According to rev-vdW-DF2, Sc₂Ge₂Te₅ in P3̄m1, No. 164 has a mean electron mass of 0.50 electron masses.
According to LAK, VAlO₃ in R3̄, No. 148 (-4.5% (0001) biaxial strain, out-of-plane dimension fixed) has a density of states within about 0.2 eV of the Fermi level of 0.225 states/eV per atom, a spin polarisation near the Fermi level of 100 % and a largest spin moment on one atom of 1.823 μB.
In experiments on BN (F-43m), the volume is 5.91 Å³/atom (diffraction). At the PBE level, BN (boron nitride) in F4̄3m, No. 216 shows a volume of 6.0 Å³ per atom.
At the PBEsol level, cubic strontium manganite shows a net moment of 0.00 μB per atom.
According to PBEsol, a sheet of GeSe (germanium monoselenide) (both in-plane lattice constants changed by +3.2%) has an ionization potential of 4.80 eV.
According to PBEsol, ordered Ge₀.₅Sn₁.₅SiN₄ in C2, No. 5 (-0.75% equibiaxial strain in (001)) has a lattice constant a of 9.687 Å, a lattice constant b of 7.085 Å, a lattice constant c of 6.786 Å, a density of 5.822 g/cm³, a mean distance to the nearest neighbour of 1.812 Å and a shortest distance from Sn to its first shell of neighbours of 2.011 Å.
At the PBEsol level, ordered Mg₀.₅Cd₀.₅Te in P3m1, No. 156 shows a mean electron mass of 0.11 electron masses.
According to PBE, ordered Ta₀.₇₅Nb₀.₂₅W₀.₂₅Mo₀.₇₅ in Cmm2, No. 35 (+1% (001) biaxial strain, out-of-plane dimension fixed) has a density of states within about 0.2 eV of the Fermi level of 0.733 states/eV per atom, an energy relative to the unstrained cell of 4.506 meV/atom and a mean in-plane stress, positive in tension of 4.783 GPa.